DFT results

We ran HSE06 hybrid DFT on the CaAl2Si2-type BaCd2As2(10-11) surface (10.6 Å thin film) and found that its calculated direct gap E_g,dir is 1.255 eV. As measured, bulk BaCd2As2 (P-3m1) has a band gap of 0.73 eV (powder, photoluminescence).
We ran HSE06@PBE on the ordered Si0.5Ge0.5O2(100) surface (space group Cmmm) (9.2 Å thin film) and found that its calculated direct gap E_g,dir is 4.222 eV.
We ran HSE06 hybrid DFT on TiO2 (space group Pnma) and found that its calculated direct gap E_g,dir is 4.984 eV. When TiO2 (anatase, I41/amd) is measured, the smallest direct gap is 3.5 eV.
We ran HSE06@PBE on the tetragonal ZrO2(100) surface (5.3 Å thin film) and found that its calculated direct gap E_g,dir is 4.317 eV. Experiment gives ZrO2 (tetragonal, P42/nmc) a smallest direct gap of 5.87 eV (film, nanostructure, 5 nm layers in Al2O3 nanolaminate, Al2O3 absorption subtracted, optical transmission and reflection).
We ran PBE0@PBE on the InGaO3(0001) surface (space group R-3) (9.5 Å thin film) and found that its calculated direct gap E_g,dir is 3.936 eV. Experimentally, bulk InGaO3 (β-Ga2O3 type, C2/m) has a band gap of 3.3 eV (approximate).
We ran DFT (PBEsol) on the ordered AgCl0.6Br0.4(100) surface (space group Immm) (3.9 Å thin film) and found that its calculated direct gap E_g,dir is 2.351 eV.
We ran rev-vdW-DF2 on a sheet of HPbOCl (space group C2/m) (N = 2 layers) and found that its calculated direct gap E_g,dir is 2.915 eV.
When the HfSnO4(110) surface (space group I4_1/amd) (9.6 Å thin film) is calculated with DFT (PBE), the calculated direct gap E_g,dir is 1.957 eV.
We ran SCAN on a sheet of BN (space group P-6m2) (N = 2 layers) and found that its calculated direct gap E_g,dir is 5.084 eV. In experiments on BN (hexagonal (h-BN), P63/mmc), the smallest direct gap is 6.4 eV (film, 300 K, photocurrent spectroscopy).
We ran DFT (PBE) on wurtzite ZnTe (space group P6_3mc) and found that its calculated direct gap E_g,dir is 1.365 eV. In experiments on ZnTe (P63mc), the band gap is 2.3 eV (nanostructure, micro-photoluminescence of single nanowires at room temperature).
We ran DFT (PBE) on the α-SnS(110) surface (space group Pnma) (5.7 Å thin film) and found that its calculated direct gap E_g,dir is 1.131 eV. As measured, bulk SnS (alpha-SnS, orthorhombic Pnma) has a smallest direct gap of 1.39 eV (single crystal, 27 K, spectroscopic ellipsometry).
We ran SCAN on beta-Si3N4 and found that its calculated direct gap E_g,dir is 5.162 eV. Experimentally, Si3N4 (γ, spinel, Fd-3m) has a band gap of 5.05 eV (direct).
We ran DFT (PBE) on the (001) surface of YSc4N5 (space group I4/m) (9.1 Å film) and found that its calculated direct gap E_g,dir is 0.167 eV.
When a sheet of Si3H (Br substituted for the outermost H atoms) is calculated with PBE0@PBE, the calculated direct gap E_g,dir is 2.896 eV.
We ran DFT (PBEsol) on a (100) film of In2NP (about 8 Å thick (on the ordered crystal's own axes), with As for the outermost P) and found that its calculated direct gap E_g,dir is 0.923 eV.
When the MgSnP2(110) surface (space group I-42d) (6.3 Å thin film) is calculated with DFT (PBE), the calculated direct gap E_g,dir is 0.715 eV.